Computed values

| Formula | Space group | Case | Method | Remark | Result | measured |
|---|---|---|---|---|---|---|
| Nb6PtPd | P4/mmm | -1% biaxial strain in the (110) plane | PBE | - | density of states N(E) averaged over approximately EF ± 0.2 eV 1.045 states/eV per atom; strain energy Es 3.532 meV per atom; mean in-plane stress σ∥ (positive = tensile) -2.746 GPa | - |
| VFeO4 | Cmmm | - | MACE-MPA-0 (machine-learned potential) | not the ground state | Voigt–Reuss–Hill shear modulus 77.66 GPa; aggregate Young's modulus Y (VRH) 201.4 GPa; Hill-averaged Poisson ratio 0.297; polycrystalline longitudinal sound velocity 7.740 km/s; S-wave velocity of the polycrystalline material 4.162 km/s; θD from elastic constants 631.0 K | - |
| ordered Ge0.25Sn0.75O2 | Pmmm | - | PBEsol | - | calculated VBM–CBM gap 0.00 eV | - |
| Sn3Se4S2 | - | ultrathin sheet | HSE06@PBE | - | calculated direct band gap 2.064 eV | - |
| PbTiBa2O6 | Fm-3m | - | SevenNet-l3i5 (machine-learned potential) | - | V/N 14.7 Å^3/atom | - |
| CdSc6B2Sb | P4/mmm | with the lattice vectors of Sc6InB2Sb | PBEsol | - | mean NN distance 2.484 angstrom; average distance from the Cd site to its 12 nearest neighbors 3.248 angstrom | - |
| ordered Si0.5Ge0.5 | P3m1 | (0001) biaxial strain, ε = +2% | PBEsol | - | lowest Γ-point phonon frequency excluding acoustic modes (imaginary reported as negative) 55.78 cm^-1 | - |
| Bi2SnSe2S | Imm2 | +1% [010] uniaxial strain | PBE | - | density of states N(E) averaged over approximately EF ± 0.2 eV 0.460 states/eV per atom; strain energy Es 0.517 meV per atom; uniaxial stress (tension positive) 0.714 GPa | - |
| Al4Ga4Ni4Y | I4/mmm | - | PBE | - | V/N 14.5 Å^3/atom | - |
| Li2Te | Fm-3m | P = 4 GPa | PBE | - | calculated direct band gap 3.624 eV | - |
| PbZrBa2O6 | P4/mmm | - | r²SCAN | - | calculated VBM–CBM gap 2.22 eV | - |
| RuTiSr2O6 | I4/m | +1.5% [001] uniaxial strain | r²SCAN | - | magnetic moment 0.20 μB per atom | - |
| In4GaAs5 | I-4m2 | - | PBE | - | calculated density 5.286 g cm⁻³; mean NN distance 2.630 angstrom; a-axis lattice constant 4.314 angstrom; c lattice constant 30.50 angstrom; average distance from the As site to its 4 nearest neighbors 2.643 angstrom | - |
| InAgClBr | Amm2 | - | rev-vdW-DF2 | - | E_f -0.67 eV atom⁻¹ | - |
| VNb2N3 | P-6m2 | - | WC | - | density of states N(E) averaged over approximately EF ± 0.4 eV 0.212 states/eV per atom | - |
| MgCo6Ge6 | P6/mmm | +1% biaxial strain in the (10-10) plane, other dimensions held | PBEsol | - | mean NN distance 2.436 angstrom; minimum first-shell coordination distance d_min of Ge 2.403 angstrom; distance from Ge to its farthest first-shell neighbor 2.609 angstrom | - |
| ordered Sn1.5Ge1.5N4 | Pm | - | PET-OMat-S+D3(BJ) (machine-learned potential) | without LO-TO splitting | highest optical phonon frequency at Γ 843 cm^-1 | - |
| C54 TiSi2 | - | (010) biaxial strain, ε = +1.5% | PBE | - | a-axis lattice constant 4.880 angstrom; lattice parameter b 8.251 angstrom; c lattice constant 8.687 angstrom; calculated density 3.951 g cm⁻³; mean NN distance 2.576 angstrom; minimum first-shell coordination distance d_min of Ti 2.593 angstrom | TiSi2 (Fddd): a = 4.8, b = 8.27, c = 8.55 Å (quoted from Rosenkranz and Frommeyer, on the paper's own axes); unstrained TiSi2 (orthorhombic, Fddd): density = 3.9 g/cm³ |
| osbornite (TiN) | - | -1.5% [001] uniaxial strain | PBEsol | - | density of states N(E) averaged over approximately EF ± 0.2 eV 0.400 states/eV per atom; ⟨vF⟩ 7.331 10⁵ m/s; strain energy Es 3.794 meV per atom; uniaxial stress (tension positive) -9.526 GPa | - |
| WNBr | P-6m2 | - | LDA | - | density of states N(E) averaged over approximately EF ± 0.2 eV 0.693 states/eV per atom | - |
| NbHfPb2O6 | Fm-3m | - | SevenNet-0 (machine-learned potential) | without LO-TO splitting | highest optical phonon frequency at Γ 748 cm^-1 | - |
| GaZn4AuOs2 | R-3m | - | PBE | - | E_f 0.26 eV atom⁻¹ | - |
| CoMn | Pmmn | - | r²SCAN | doubtful: it includes the strain energy of another functional's geometry | E_f 0.45 eV atom⁻¹ | - |
| NiFe | Pmmn | -1% biaxial strain in the (001) plane | PBEsol | - | V/N 10.7 Å^3/atom | unstrained NiFe (P4/mmm): volume = 11.49 Å³/atom (diffraction) |